Computed values

PBE run on RuNiGe2 (P4/mmm, no. 123) finished: lowest optical-branch frequency at the BZ center (negative for an imaginary mode) = 93.96 cm-1
PBEsol run on willemite-II Si3N4 (I-43d) finished: lowest optical-branch frequency at the BZ center (negative for an imaginary mode) = 273.0 cm-1, mean electronic dielectric constant ε_∞ = 4.732; vs experimental value: Si3N4 (P63/m): electronic permittivity 4
PW91 run on MgSiN2 (R3m, no. 160), on the lattice of MgGeN2 finished: lowest optical-branch frequency at the BZ center (negative for an imaginary mode) = 204.9 cm-1
PBEsol+D3 run on Al2GaAs3 (I-4m2, no. 119), +3% biaxial strain in the (110) plane finished: lowest optical-branch frequency at the BZ center (negative for an imaginary mode) = 77.27 cm-1